Simulation summary

1. L10 FePt [P4/mmm]: GGA-PBEsol longitudinal speed of sound in a polycrystal 4.936 km/s, transverse speed of sound in a polycrystal 2.650 km/s, elastic Debye temperature 370.9 K; vs lab value: FePt (L1_0, P4/mmm): Debye temperature = 340 K (correlated Debye model)
2. MgPbSnTe3 [P3m1]: MACE-MPA-0 (machine-learned potential) shear modulus (Hill average) 21.15 GPa, Young's modulus (Hill average) 54.00 GPa, elastic constant C11 63.96 GPa, elastic constant C12 24.08 GPa, elastic constant C13 30.57 GPa, elastic constant C33 65.19 GPa
3. V6O [P-31m]: LDA density of states within about 0.2 eV of the Fermi level 1.430 states/eV per atom
4. Nb3Au2 [I4/mmm], -3% uniaxial strain along [001]: OFR2 calculated band gap 0.00 eV
5. TiMnTe4 [C2/m], at 8 GPa: r²SCAN magnetic moment 0.56 μB per atom
6. Ti3Co2Cu3 [P-62m]: EAM (force field) bulk modulus 100 GPa
7. ScCu4P2 [P4_2/mnm]: LDA (remark: doubtful: it includes the strain energy of another functional's geometry) formation energy -0.52 eV per atom
8. WMoO6 [P4/mmm], at 5 GPa: r²SCAN lattice constant a 3.776 Å, lattice constant c 7.552 Å, density 5.795 g/cm³, mean distance to the nearest neighbour 1.886 Å, shortest distance from W to its first shell of neighbours 1.888 Å, longest distance from W to its first shell of neighbours 1.893 Å
9. In4NP2Sb [P3m1], ordered P3m1 structure with 10% unlike-atom pairs: r²SCAN density 5.446 g/cm³, mean distance to the nearest neighbour 2.455 Å, lattice constant a 4.130 Å, lattice constant c 27.12 Å
10. In2Au4SbBi [Cmme]: PET-MAD-S 1.6 (machine-learned potential) formation energy -0.07 eV per atom
11. Ti6Al2O [P-3m1]: MACE-MPA-0 (machine-learned potential) volume 15.1 Å³ per atom
12. Ti2GaC [R3m]: HSE06 volume 13.5 Å³ per atom
13. InAlCl6 [C2]: vdW-DF2 calculated smallest direct gap 3.110 eV
14. MgCo6GaC2 [Fm-3m]: GGA-PBEsol density of states within about 0.2 eV of the Fermi level 0.724 states/eV per atom, spin polarisation near the Fermi level -28.69 %, shear modulus (Hill average) 123.0 GPa, Young's modulus (Hill average) 314.8 GPa, elastic constant C11 467.7 GPa, elastic constant C12 122.3 GPa
15. IrSb [Fm-3m]: PET-MAD-S 1.6 (machine-learned potential) formation energy 0.23 eV per atom
16. Ir2PtCu [P4/mmm]: mBEEF volume 13.3 Å³ per atom
17. Zr4TiMg5 [P4/mmm]: SevenNet-0 (machine-learned potential) formation energy 0.15 eV per atom
18. tetragonal CsPbBr3, -1.2% (001) biaxial strain: BEEF-vdW calculated band gap 1.97 eV
19. Cs4BiPO5 [Cm]: HSE06 calculated band gap 2.70 eV
20. YScTe4 [C2/m]: PET-OMAD-S (machine-learned potential) bulk modulus 50 GPa
21. YHfNi2 [P4/mmm]: SOGGA elastic Debye temperature 272.6 K
22. Bi3InSe6 [R-3m], R-3m order with 17% unlike pairs: MACE-MPA-0 (machine-learned potential) (remark: doubtful: it includes the strain energy of another functional's geometry) formation energy -0.42 eV per atom
23. HgO [R3m]: LDA volume 16.4 Å³ per atom; vs lab value: HgO (Imm2): volume = 16.13 Å³/atom (diffraction)
24. YFeGa5 [P4/mmm]: GGA-PBEsol density 6.993 g/cm³, mean distance to the nearest neighbour 2.582 Å, lattice constant a 4.161 Å, lattice constant c 6.766 Å, mean distance from the Y site to its 14 nearest neighbours 3.018 Å
25. ScTaMoIr [F-43m]: r²SCAN elastic constant C44 77.95 GPa, Poisson's ratio (Hill average) 0.311, longitudinal speed of sound in a polycrystal 5.047 km/s, transverse speed of sound in a polycrystal 2.644 km/s, elastic Debye temperature 345.9 K
26. GaSnBi2 [Fm-3m]: GGA-PBEsol (remark: without LO-TO splitting) highest zone-center phonon 90 cm⁻¹
27. Na2Li2MoO4 [C2/m]: optB88-vdW density of states within about 0.2 eV of the Fermi level 0.373 states/eV per atom, spin polarisation near the Fermi level 97.45 %, largest spin moment on one atom 1.551 μB
28. Ca3CrN3 [Cmcm], lattice parameters set to Ca3TiN3 values: r²SCAN calculated band gap 0.00 eV
29. In2Al4N5As [P3m1]: GGA-PBEsol volume 13.7 Å³ per atom
30. LiRhSe2 [P-3m1], at 16 GPa: PBE0 calculated smallest direct gap 2.077 eV
31. Ag2MgS2 [P21/c]: PET-OMAD-S (machine-learned potential) shear modulus (Hill average) 12.45 GPa, Young's modulus (Hill average) 35.13 GPa, Poisson's ratio (Hill average) 0.410, longitudinal speed of sound in a polycrystal 3.937 km/s, transverse speed of sound in a polycrystal 1.536 km/s, elastic Debye temperature 193.8 K
32. Zn2In2GaGe [P1], +1.6% (001) biaxial strain: HSE06 (remark: doubtful: this method may have relaxed the cell to another structure than the given one) volume 20.8 Å³ per atom